Simulation summary

Calculations on NaCuSe in Cmcm with LDA yield an average high-frequency dielectric constant of 6.425 and a directionally averaged long-wavelength refractive index of 2.535.
Calculations on ordered Si2.5Ge1.5C in R3m (pressure: 2 GPa) with HSE06 yield a density of states N(E) averaged over approximately EF ± 0.2 eV of 0.078 states/eV per atom.
Calculations on Sc3Pt2 in P-3m1 with PBEsol yield a ΔHf of -1.04 eV per atom.
Calculations on LuSc3N4 in P-6m2 with SevenNet-0 (machine-learned potential) yield a wavenumber of the lowest-lying optical phonon at the Brillouin zone centre (negative if imaginary) of 131.1 cm^-1.
With r2SCAN+rVV10, we obtain for NiAl2S4 in C2/m a volume of 19.4 Å³ per atom.
With HSE03, we obtain for RbK2NaBr4 in P2/m (-1.5% isotropic strain within the (001) plane) a theoretical energy gap of 5.11 eV.
With PBEsol, we obtain for LaCeTiAlO6 in R3 a spin polarization near the Fermi level of 85.15 %, a Γ-point frequency of the computational cell's topmost phonon branch of 729.3 cm^-1 and a highest spin moment of any atom of 1.000 Bohr magnetons.
With PBEsol, we obtain for Ag3NbS2Te2 in C2 a mean bond length between the Nb site and its 4 nearest neighbours of 2.465 Å.
Calculations on LiO in P4_2/mnm with PBEsol yield a reflectivity R(λ = 589 nm) of 6.639 %, a refractive index at a wavelength of 589 nm of 1.694, an imaginary part of the refractive index at 589 nm of 0.000, a refractive index at a wavelength of 193 nm of 2.121 and an imaginary part of the refractive index at 193 nm of 0.074.
Calculations on Li3Au3HF5 in Cm with r2SCAN+D3(BJ) (remark: doubtful: it includes the strain energy of another functional's geometry) yield a ΔHf of -1.73 eV per atom.
Calculations on RbAuF6 in R-3m with optPBE-vdW yield a bulk modulus B of 22 GPa.
With rVV10, we obtain for Ga2Al2Te3O3 in Cm an average O-site bond length (first coordination sphere) of 1.945 Å.
Calculations on alpha-AgGaO2 in R-3m (+4.5% shear strain between [11-20] and [0001]) with PET-OMAD-S+D3(BJ) (machine-learned potential) yield a strain energy per atom of 0.834 meV per atom and a shear stress of 0.564 GPa.
With rev-vdW-DF2, we obtain for BN in Fmm2 (+1% isotropic strain within the (010) plane) a strain energy per atom of 5.692 meV per atom and a mean biaxial stress (tension positive) of 10.26 GPa.
With r2SCAN, we obtain for In3Al2P4N in R3m a theoretical energy gap of 0.00 eV.
Calculations on MgZnSi in F-43m with LDA (remark: doubtful: it includes the strain energy of another functional's geometry) yield an E_mix (ref. Mg2Si and Zn2Si, both Fm-3m) of -5.594 meV per atom.
Calculations on famatinite In0.25Ga0.75As (pressure: 6 GPa) with HSE06 yield a relative volume change of -7.189 %.
Calculations on TiAuAl2 in P4/mmm with r2SCAN yield a theoretical energy gap of 0.00 eV.
With PBEsol, we obtain for Hf4SnPbAs6 in I-42m (+0.8% isotropic strain within the (100) plane) a volume of 20.2 Å³ per atom.
Calculations on KCdP in P-6m2 with HSE06 yield a volume of 28.7 Å³ per atom.
Experimentally, FeO (Fm-3m) has an ordered moment of 4.03 μB (for Fe, for the composition Fe₀.₉₉O, at 8 K, by neutron diffraction, on a powder). With MS-B86bl, we obtain for FeO in P4_2/mmc (remark: not the ground state) a density of states N(E) averaged over approximately EF ± 0.2 eV of 0.405 states/eV per atom, an average Fermi velocity of 2.558 10⁵ m/s, a spin polarization near the Fermi level of -35.30 % and a highest spin moment of any atom of 1.837 Bohr magnetons.
With SCAN+rVV10, we obtain for Tl2ZnGeS4 in I-42m a volume of 23.3 Å³ per atom.
With PET-OMAD-S+D3(BJ) (machine-learned potential), we obtain for MgTiRhGa in F-43m an arithmetic mean of the Voigt and Reuss shear moduli of 49.16 GPa, a Young's modulus (Voigt–Reuss–Hill average) of 132.5 GPa, an elastic stiffness constant C11 of 167.2 GPa, an elastic stiffness constant C12 of 134.0 GPa, an elastic stiffness constant C44 of 97.63 GPa and a νH of 0.348.
With PBEsol, we obtain for Sn2O3 in P2_1/c (-2.25% isotropic strain within the (001) plane) (remark: without LO-TO splitting) a highest-frequency Γ mode without LO–TO splitting of 638 cm^-1.
With PBEsol, we obtain for LaAuGa6 in P4/mmm (+1% biaxial strain in the (100) plane) a wavenumber of the lowest-lying optical phonon at the Brillouin zone centre (negative if imaginary) of 46.25 cm^-1.
With SevenNet-0 (machine-learned potential), we obtain for NaGeO6I in P312 an arithmetic mean of the Voigt and Reuss shear moduli of 29.30 GPa, a Young's modulus (Voigt–Reuss–Hill average) of 75.85 GPa, an elastic stiffness constant C11 of 186.0 GPa, an elastic stiffness constant C12 of 85.63 GPa, an elastic stiffness constant C13 of 21.09 GPa and an elastic stiffness constant C33 of 54.82 GPa.
With HSE03, we obtain for ScCdNi4 in F-43m a theoretical energy gap of 0.00 eV.
Calculations on Cd3ZnS3Te in P3m1 (+1.5% biaxial strain in the (0001) plane) with PBEsol yield a strain energy per atom of 3.063 meV per atom and a mean biaxial stress (tension positive) of 1.267 GPa.
With RPA@r2SCAN, we obtain for ordered Ba0.25Sr0.75O in Pm-3m a ΔHf of -2.93 eV per atom.
In the lab, ZnMoO4 (P2/c) at ambient pressure shows a highest zone-centre phonon of 878 cm⁻¹ (powder, FT-Raman). With PET-OMat-S (machine-learned potential), we obtain for ZnMoO4 in I4_1/a (pressure: 8 GPa) (remark: without LO-TO splitting) a highest-frequency Γ mode without LO–TO splitting of 791 cm^-1.
With PET-OMAD-S (machine-learned potential), we obtain for Sc2PbGe in Pm a Γ-point frequency of the computational cell's topmost phonon branch of 259.1 cm^-1 and an E_mix (ref. ScPb and ScGe, both Cmcm) of 88.60 meV per atom.
As measured, NiSi (Pnma) has a formation enthalpy of -86.3 kJ/mol. With HSE06, we obtain for MnP-type NiSi in Pnma (remark: doubtful: it includes the strain energy of another functional's geometry) a ΔHf of -0.53 eV per atom.